DFT results

Compound, System, Method, Calculated minimum direct band gap [eV], experiment
marcasite-type osmium diphosphide, -, HSE06 hybrid DFT, 1.763, -
beta-trisilicon tetranitride, at 6 GPa, DFT (PBEsol), 4.434, "Si3N4 (cubic spinel, Fd-3m) at ambient pressure: band gap = 4.8 eV (powder, soft X-ray absorption and emission spectroscopy)"